{"compound": "Nb3Se2", "space_group": "I4/mmm", "method": "optB86b-vdW", "computed energy gap [eV]": 0.00}
{"compound": "BiCu16Ga15Te16S16", "space_group": "P1", "method": "r2SCANh", "computed energy gap [eV]": 1.56}
{"compound": "Cu8In4Al4OS15", "space_group": "P1", "system": "NM calculation", "method": "HSEsol", "computed energy gap [eV]": 1.96}
{"compound": "alpha-Na2MoO4", "method": "HSE06", "computed energy gap [eV]": 5.97, "expt.": "optical gap 4.57 eV (absorption edge from [F(R)hv]^2 plot, UV-Vis diffuse reflectance)"}
{"compound": "Rb2NiO2", "space_group": "I4/mmm", "method": "HSE06", "computed energy gap [eV]": 4.07}
{"compound": "Cu2MgSiSe2S2", "space_group": "Pmn2_1", "method": "HSE06", "computed energy gap [eV]": 2.76}
{"compound": "Na2MgGeO4", "space_group": "I-4", "method": "HSE06", "computed energy gap [eV]": 5.22}
{"compound": "AgGaTeSe", "space_group": "Cc", "method": "HSE06", "computed energy gap [eV]": 1.30}
{"compound": "PbMg40Zn7N32", "space_group": "Cm", "system": "no spin", "method": "r2SCANh", "computed energy gap [eV]": 1.32}
{"compound": "Sr10O(PO4)6", "space_group": "P3", "method": "HSE06", "computed energy gap [eV]": 4.26}
{"compound": "ordered Ga0.75Al0.25P", "space_group": "I-42m", "method": "G0W0 with spin-orbit coupling", "computed energy gap [eV]": 2.43}
{"compound": "BaI2·2H2O", "space_group": "C2/c", "method": "HSE06", "computed energy gap [eV]": 4.78}
{"compound": "LiYS2", "space_group": "R-3m", "method": "DD-RSH-CAM with spin-orbit coupling", "computed energy gap [eV]": 3.37}
{"compound": "Na4SnSe4", "space_group": "P-42_1c", "method": "HSE06", "computed energy gap [eV]": 2.46, "expt.": "Na4SnSe4 (tetragonal): band gap 2.17 eV (single crystal)"}
{"compound": "CaThRh4", "space_group": "F-43m", "method": "r²SCAN", "computed energy gap [eV]": 0.00}
{"compound": "BiTiNbO6", "space_group": "P1", "method": "r2SCAN+U", "computed energy gap [eV]": 2.94}
{"compound": "Na5SbO5", "space_group": "C2/m", "method": "HSE06", "computed energy gap [eV]": 3.51}
{"compound": "Zr4PdCu3", "space_group": "Cm", "method": "r²SCAN", "computed energy gap [eV]": 0.00}
{"compound": "Pb15Zr16VO48", "space_group": "P1", "method": "HSE06", "computed energy gap [eV]": 2.35}
{"compound": "Rb2Pb2O3", "space_group": "I2_13", "method": "HSE06", "computed energy gap [eV]": 2.48}
{"compound": "Ni2In-type MnPtGa", "method": "r²SCAN", "computed energy gap [eV]": 0.00}
{"compound": "hexagonal ZnIn2S4", "space_group": "P6_3mc", "method": "HSE06", "computed energy gap [eV]": 1.08, "expt.": "band gap 2.4 eV (hexagonal, powder, UV-vis diffuse reflectance)"}
{"compound": "Al2TeS2", "space_group": "I4_1md", "method": "HSE06", "computed energy gap [eV]": 3.53}
{"compound": "Rb2Zn3S4", "space_group": "Ibam", "method": "r²SCAN", "computed energy gap [eV]": 3.28}